Calculated properties

Task: estimate the DFT-PBE result for a neutral Y interstitial in GaY2N3 (P3m1) (24-atom cell).
Answer: theoretical widest gap near the Fermi level 0.279 eV and theoretical gap between filled and empty levels 0.000 eV

Task: estimate the PBE+U result for vanadium substituting for Mo in ordered Mo0.5W0.5O3 (P4mm, No. 99) (1 in 4).
Answer: theoretical widest gap near the Fermi level 0.546 eV and theoretical gap between filled and empty levels 0.000 eV

Q: What does RPBE give for Sn substituting for As in SrAs2O6 (P-31m) (1 in 6)?
A: The theoretical widest gap near the Fermi level is 3.473 eV and the theoretical gap between filled and empty levels is 0.000 eV.

Q: What does DFT (r2SCAN) give for ordered ZnTe0.25Se0.75 (R3m, No. 160)?
A: The theoretical widest gap near the Fermi level is 1.068 eV and the theoretical gap between filled and empty levels is 1.068 eV.

Task: estimate the PBEsol+D3 result for a neutral Bi vacancy (site 2 of 6) in Bi3Te2Se (P3m1) (36-atom cell).
Answer: theoretical widest gap near the Fermi level 0.239 eV and theoretical gap between filled and empty levels 0.000 eV

Task: estimate the PBE+D3(BJ) result for zinc-blende ZnS (F-43m).
Answer: theoretical widest gap near the Fermi level 2.208 eV and theoretical gap between filled and empty levels 2.208 eV
When ZnS (F-43m) is measured, the band gap is 3.6 eV (sphalerite).

Q: What does DFT-PBE give for the Cl_i^0 defect in LiCl (lithium chloride) (Immm, No. 71) (under +1.6% of biaxial strain in the (110) plane, 32-atom cell)?
A: The theoretical widest gap near the Fermi level is 4.351 eV and the theoretical gap between filled and empty levels is 0.742 eV.
Experiment gives undoped LiCl (NaCl structure, Fm-3m) a band gap of 9.4 eV.

Task: estimate the SCAN result for InGa2Al3N6 (P3m1, No. 156).
Answer: theoretical widest gap near the Fermi level 1.576 eV and theoretical gap between filled and empty levels 1.576 eV

Task: estimate the B3LYP result for P substituting for N (site 1 of 4) in InGa3N4 (P3m1) (1 in 16).
Answer: theoretical widest gap near the Fermi level 1.147 eV and theoretical gap between filled and empty levels 1.147 eV
In experiments on In0.25Ga0.75N (alloy, wurtzite, P63mc), the band gap is 2.71 eV (film, spectroscopic ellipsometry).

Task: estimate the B3LYP result for the Se_S defect in NaBiS2 (sodium bismuth sulfide) (R-3m, No. 166) (1 in 14).
Answer: theoretical widest gap near the Fermi level 2.562 eV and theoretical gap between filled and empty levels 2.562 eV
As measured, NaBiS2 (alloy, Fm-3m) has a band gap of 1.4 eV (nanostructure, optical absorption).

Q: What does PBEsol0 give for the V_Te^0 defect (site 4 of 4) in GeBi4Te7 (P-3m1, No. 164) (36-atom cell)?
A: The theoretical widest gap near the Fermi level is 1.340 eV and the theoretical gap between filled and empty levels is 1.340 eV.
Measurements on undoped GeBi4Te7 (layered, alternating Bi2Te3 quintuple and GeBi2Te4 septuple layers, PbBi4Te7 type, P-3m1) find a band gap of 0.17 eV (single crystal, 23 K, ARPES).

Q: What does HSE06@PBE give for In2Ga2S3Se (P3m1) (under +1.5% of biaxial strain in the (0001) plane)?
A: The theoretical widest gap near the Fermi level is 1.298 eV and the theoretical gap between filled and empty levels is 1.298 eV.